DFT results

As$_{2}$In$_{7}$P$_{5}$ (R3m), ε_[0001] = -2.4%, uniaxial by GFN1-xTB (tight binding) -> volume per atom 26.7 Å^3/atom
tetragonal O$_{3}$PbTi (P4mm), ε$_{biax}$ = +2% in the (001) plane by LDA -> volume per atom 12.2 Å^3/atom [measured: unstrained O3PbTi (P4mm): volume 12.66 Å³/atom (90 K, diffraction)]
Ge$_{2}$Sb$_{2}$Se$_{5}$ (P$\bar{3}$m1) by LDA -> volume per atom 23.6 Å^3/atom
rutile O$_{2}$Sn (P4$_{2}$/mnm) by PET-OMAD-S+D3(BJ) (machine-learned potential) -> volume per atom 12.0 Å^3/atom [measured: volume 11.91 Å³/atom (diffraction)]
RePC (Pmm2) by PBE -> volume per atom 12.8 Å^3/atom
AlAs$_{2}$Sc (P4/mmm) by r2SCAN -> volume per atom 19.7 Å^3/atom
MgO$_{4}$SnZn$_{2}$ (Cm), ε_[001] = +3%, uniaxial by rev-vdW-DF2 -> volume per atom 12.7 Å^3/atom
Tb2FeB2 (Cmc21) by PBE -> volume per atom 16.4 Å^3/atom
InN$_{4}$Sc$_{3}$ (P2$_{1}$/m), ε_[100] = -1.5%, uniaxial by PBE -> volume per atom 11.8 Å^3/atom
CN$_{4}$Nb$_{3}$Zr$_{2}$ (Immm), ε$_{biax}$ = -1% in the (001) plane by PBE -> volume per atom 11.3 Å^3/atom
CrVO4-type O$_{4}$PV by SevenNet-0 (machine-learned potential) (remark: not the ground state) -> volume per atom 11.3 Å^3/atom [measured: volume 10.65 Å³/atom (diffraction)]
CaLa$_{2}$S$_{4}$ (I$\bar{4}$2d), ε$_{biax}$ = +2% in the (001) plane by SevenNet-0 (machine-learned potential) -> volume per atom 24.1 Å^3/atom